With LDA, we obtain for Sn₂CS₂ (I4/mmm) a cell volume per atom of 17 Å³ per atom. Calculations on TiSiO₄ (P-3m1) with HSE06 yield a calculated band gap of 4.8 eV. With HSE06@PBE, we obtain for α-CsPbI₃ (under 0.5 GPa) a calculated band gap of 1.6 eV. With MACE-MPA-0 (machine-learned potential), we obtain for MnCoGeSi (P2₁) a heat of formation of -0.3 eV per atom. With HSE06, we obtain for IrFeCTe (Pmn2₁) a calculated band gap of 0.0 eV. Calculations on SnSi₁₁ (Cm) with GFN1-xTB (tight binding) (remark: doubtful: the gap is so narrow that the bands may be inverted) yield a mh* (harmonic average over directions) of 0.307 m_e. Calculations on TiSiCSn (R3m) with SCAN yield a magnetic moment of 0.1 μB/atom. With PBE, we obtain for InGaZnO₄ (R3m) ([1-100] axis strained by +1.5%, remaining dimensions unchanged) a strain energy of 1.715 meV per atom and a uniaxial stress σ (positive in tension) of 3.346 GPa. With PBEsol, we obtain for K₃Sr (Pm-3m) a heat of formation of 0.1 eV per atom. Calculations on Ag₂Ni₃SbO₈ (R-3m) (under 4 GPa) with LDA yield a magnetic moment of 0.2 μB/atom. With PBE+D3(BJ), we obtain for HfZrTi2Se8 (Pmm2) (+5.4% shear strain between [100] and [010]) a strain energy of 6.361 meV per atom and a shear stress component of 1.571 GPa. Calculations on TaNb₂P₃ (Fdd2) with PBEsol yield a cell volume per atom of 16 Å³ per atom. With PBEsol, we obtain for GeSi₅ (Pm) ([010]–[001] shear strain: +1.2%) a CBM effective mass of 0.32 m_e. With LDA, we obtain for a two-dimensional structure of WReS₄ a DOS within ~0.2 eV of EF of 0.465 states/eV per atom. With MACE-MPA-0 (machine-learned potential), we obtain for Ni₂ZnO₄ (I4₁/a) a cell volume per atom of 10 Å³ per atom. With PBEsol, we obtain for Hf3Al3C5 (P63/mmc) a DOS within ~0.4 eV of EF of 0.084 states/eV per atom. With r2SCAN, we obtain for GeSi₇ (R3) (+2.4% (0001) biaxial strain) a DOS within ~0.2 eV of EF of 0.055 states/eV per atom, a strain energy of 12.99 meV per atom and a half-trace of the in-plane stress tensor (compression negative) of 4.458 GPa. With PBE, we obtain for a two-dimensional structure of MoReSe₄ (with the lattice vectors of MoReS₄) a ⟨dNN⟩ of 2.518 angstrom, a z_max − z_min of the atomic positions of 3.690 angstrom and an average nearest-neighbor distance at the 3-coordinate Se site of 2.537 angstrom. With LDA, we obtain for InAlAs₂ (P3m1) a cell volume per atom of 25 Å³ per atom. Calculations on PdNiGe (P4/nmm) with PBE (remark: doubtful) yield a DOS within ~0.2 eV of EF of 0.170 states/eV per atom. Calculations on t-Te with PBE yield a cell volume per atom of 35 Å³ per atom. As measured, it has a volume of 33.99 Å³/atom (diffraction). With PBEsol, we obtain for HfCrN₂ (P-6m2) a cell volume per atom of 10 Å³ per atom. With LDA, we obtain for BaSnHf₂O₆ (P4/mmm) a calculated min. direct gap of 3.155 eV. With PBEsol, we obtain for TlCN₂ (P6₃/mmc) a calculated band gap of 0.0 eV. With PET-OMAD-S (machine-learned potential), we obtain for CdZnTe2 (P-4m2) (remark: without LO-TO splitting) a highest-frequency Γ mode without LO–TO splitting of 174 cm⁻¹. Calculations on Bi₂Te₂Se (R-3m) with GFN1-xTB (tight binding) yield a frequency of the lowest Γ-point optical mode (negative values denote imaginary frequencies) of 41.78 cm⁻¹. With PBE+D3(BJ), we obtain for TaSnSe4 (P-3m1) a cell volume per atom of 23 Å³ per atom. With PBE+D3(BJ), we obtain for HfTiS4 (P2/m) an average nearest-neighbor distance at the 6-coordinate Ti site of 2.437 angstrom. Calculations on GePb2O6 (C222) with r2SCAN (remark: doubtful) yield a mh* (harmonic average over directions) of 4.895 m_e. With GFN1-xTB (tight binding), we obtain for Nb₂SSe₃ (P-6m2) a frequency of the lowest Γ-point optical mode (negative values denote imaginary frequencies) of -39.67 cm⁻¹. Calculations on Cs₂InBiCl₆ (P4/mmm) ([110]–[001] shear strain: +4.5%) with PET-OMAD-S (machine-learned potential) yield a strain energy of -0.190 meV per atom and a shear stress component of 0.055 GPa. Calculations on Ge₂VSbSe₅ (P3m1) with rev-vdW-DF2 yield a cell volume per atom of 23 Å³ per atom.